DFT results

r²SCAN run on FeB-type hafnium monosilicide finished: crystal cohesive energy = 6.41 eV per atom
PBE+D3 run on trinickel phosphide (No. 82) finished: a-axis lattice constant = 8.851 Å, c-axis lattice parameter = 4.332 Å [lab value: a = 8.956 Å (Ni3P type, annealed at 850 °C, in Ni-P-Sn multiphase sample, XRD)]
revTPSS run on SrMn₂As₂ (No. 164) finished: E_form = -0.60 eV per atom
r²SCAN run on MnP-type palladium monogermanide (No. 62) finished: a-axis lattice constant = 5.783 Å, b-axis lattice constant = 3.562 Å, c-axis lattice parameter = 6.268 Å [lab value: a = 5.782, b = 3.481, c = 6.259 Å (on the paper's own axes)]
optB86b-vdW run on magnesium chromite (No. 63) finished: a-axis lattice constant = 2.807 Å, b-axis lattice constant = 9.554 Å, c-axis lattice parameter = 9.708 Å [lab value: a = 2.851, b = 9.489, c = 9.679 Å (powder, X-ray diffraction, on the paper's own axes)]
r²SCAN run on γ-CsPbI3 (Pnma) finished: E_form = -1.20 eV per atom [lab value: formation enthalpy -538.9 kJ/mol (solution calorimetry in DMSO)]
revPBE run on Ga₄SnS₇ (No. 7) finished: E_form = -0.62 eV per atom
BEEF-vdW run on tantalum (No. 229) finished: second-order elastic constant C33 = 259 GPa, second-order elastic constant C44 = 80.2 GPa, second-order elastic constant C66 = 80.2 GPa [lab value: C44 82.6 GPa (cubic, single crystal, 298 K)]
vdW-DF3-opt2 run on CsCl-type ScAg finished: E_form = -0.31 eV per atom [lab value: formation enthalpy -52.5 kJ/mol]
HSEsol run on KEuGeS₄ (No. 4) finished: volume per atom = 25.5 A^3/atom [lab value: volume 25.33 Å³/atom (167 K, diffraction)]
PBE0 run on chalcopyrite copper gallium telluride finished: second-order elastic constant C33 = 77.0 GPa, second-order elastic constant C44 = 36.5 GPa, second-order elastic constant C66 = 36.1 GPa
BEEF-vdW run on gadolinium calcium oxyborate (No. 8) finished: net magnetic moment μ = 0.39 μB per atom
HSEsol run on B2 thallium(I) chloride finished: volume per atom = 27.1 A^3/atom [lab value: volume 29.68 Å³/atom (diffraction)]
HSE06, corrected for spin-orbit coupling run on BaSn2S5 (Pccn) finished: E_form = -0.94 eV per atom
GGA-PBEsol run on galena (lead(II) sulfide) finished: a-axis lattice constant = 5.897 Å [lab value: a = 5.94 Å (cubic)]
LAK run on klockmannite CuSe (P63/mmc) finished: a-axis lattice constant = 4.066 Å, c-axis lattice parameter = 17.752 Å [lab value: a = 3.939, c = 17.25 Å (powder, X-ray diffraction)]